DFT results

1. Ti4SnPN2 in P-6m2, No. 187: DFT-HSE06 formation enthalpy -1.33 eV/atom
2. ordered In0.4Al0.6As0.8Sb0.2 in Cm, No. 8: optB86b-vdW (remark: doubtful: it includes the strain energy of another functional's geometry) formation enthalpy -0.30 eV/atom
3. ordered In0.5Ga0.25Al0.25P in Pmm2, No. 25: DFT-r2SCAN formation enthalpy -0.48 eV/atom
4. LaPdSb in F-43m, No. 216: DFT-PBEsol formation enthalpy -1.12 eV/atom
5. YZn2 in Imma, No. 74: OFR2 (remark: doubtful: it includes the strain energy of another functional's geometry) formation enthalpy -0.44 eV/atom; vs experiment: formation enthalpy -143.8 kJ/mol (powder, 298 K, zinc vapour pressure by dew point)
6. ordered Hg0.8Zn0.2S in R3m, No. 160: PET-MAD-S 1.6 (machine-learned potential) formation enthalpy -0.36 eV/atom
7. Cs2SrZn2S4 in C2/m, No. 12: WC formation enthalpy -1.43 eV/atom
8. Mo3N2 in R-3m: DFT (LDA) formation enthalpy -0.71 eV/atom
9. Ca6S5Te in C2/m, No. 12: DFT-HSE06 formation enthalpy -2.21 eV/atom
10. Ag2InAlSeS3 in P1: DFT (LDA) formation enthalpy -0.61 eV/atom
11. Y2BiSbS6 in Pm, No. 6: DFT-r2SCAN formation enthalpy -1.37 eV/atom
12. In3Al2N3Sb2 in R3m, No. 160: DFT-HSE06 formation enthalpy -0.02 eV/atom
13. CoRh in Amm2, No. 38: AM05 (remark: doubtful: it includes the strain energy of another functional's geometry) formation enthalpy 0.07 eV/atom
14. RuSe2 in P42/mnm: RPA@r2SCAN formation enthalpy -0.16 eV/atom; vs experiment: RuSe2 (Pa-3): formation enthalpy -175.3 kJ/mol (298 K)
15. LaY2NC2 in P-3m1, No. 164: DFT-HSE06 formation enthalpy -0.34 eV/atom
16. BaLaCu2Ge2 in P4mm, No. 99: DFT-r2SCAN formation enthalpy -0.50 eV/atom